DFT results

1. monoclinic Cu2VO3(AsO4) (Cm): r²SCAN+U average volume per atom 12.4 Å3/atom
2. scheelite-type BaWO4 (I41/a): r2SCAN meta-GGA average volume per atom 16.9 Å3/atom
3. defect chalcopyrite CdGa2Se4: HSEsol average volume per atom 25.2 Å3/atom; vs expt.: volume = 25.28 Å³/atom (diffraction)
4. cubic BaSrHfSnO6 (F-43m): HSE06 hybrid DFT average volume per atom 13.9 Å3/atom
5. monoclinic La7Cu16ScO32 (C2): HSE06 hybrid DFT average volume per atom 11.7 Å3/atom
6. orthorhombic CdAsP (I2_12_12_1): r²SCAN+rVV10 average volume per atom 23.4 Å3/atom
7. InAlP2 (P-4m2): r2SCAN meta-GGA average volume per atom 23.0 Å3/atom
8. Bi3AsTe6 (P21/m): HSE06+D3 average volume per atom 31.9 Å3/atom
9. triclinic Zn8P8TeSe8S15 (P1): r²SCAN+D4 average volume per atom 21.6 Å3/atom
10. LiTaF6 (R-3): r²SCAN+rVV10 average volume per atom 12.3 Å3/atom
11. orthorhombic Pb7GeO16 (Immm): r2SCAN meta-GGA average volume per atom 13.5 Å3/atom
12. monoclinic Sr2Pd6Sb (C2/m): r²SCAN+rVV10 average volume per atom 19.8 Å3/atom
13. rhombohedral Na2BrCl (R-3m): r²SCAN+rVV10 average volume per atom 23.6 Å3/atom
14. Sr2MgTi3O9 (P4/mmm): r²SCAN+rVV10 average volume per atom 11.5 Å3/atom
15. monoclinic CsBi4Se7 (C2/m): r²SCAN+rVV10 average volume per atom 33.5 Å3/atom
16. tetragonal In2BiSb (P-4m2): r²SCAN+rVV10 average volume per atom 36.2 Å3/atom
17. cubic NiIrSi (F-43m): OFR2 average volume per atom 13.4 Å3/atom
18. RbPd2Te3 (R-3m): r2SCAN meta-GGA average volume per atom 31.8 Å3/atom
19. triclinic AgHf14ZrO32 (P1): r2SCAN meta-GGA average volume per atom 11.6 Å3/atom
20. CuIn5S8 (F-43m): r2SCAN meta-GGA average volume per atom 22.1 Å3/atom
21. XA-type Fe2CoSi: r2SCAN meta-GGA average volume per atom 10.8 Å3/atom
22. Hf3TaGa2 (Fmm2): r2SCAN meta-GGA average volume per atom 18.7 Å3/atom
23. triclinic NaLiMn2Fe4(PO4)6 (P1): r²SCAN+U average volume per atom 11.5 Å3/atom
24. Bi2InSe4 (R-3m): optB88-vdW average volume per atom 28.4 Å3/atom
25. cubic Rh7Al (Fm-3m): r2SCAN meta-GGA average volume per atom 13.7 Å3/atom
26. rhombohedral Li2Co3NbO8 (R-3m): r²SCAN+rVV10 average volume per atom 9.5 Å3/atom
27. cubic perovskite BaNbO3 (Pm-3m): r²SCAN+rVV10 average volume per atom 13.7 Å3/atom; vs expt.: volume = 13.18 Å³/atom (diffraction)
28. BaTa2O6 (Pbam): r2SCAN meta-GGA average volume per atom 13.9 Å3/atom
29. CuHg2AlSe4 (Pmn21): HSE06+D3 average volume per atom 24.3 Å3/atom
30. triclinic K6Zn4O6(O2) (P-1): r2SCAN meta-GGA average volume per atom 18.3 Å3/atom
31. orthorhombic ScPdSn (Pnma): r2SCAN meta-GGA average volume per atom 19.9 Å3/atom
32. Ga7AlP8 (F-43m): HSE06 hybrid DFT average volume per atom 20.4 Å3/atom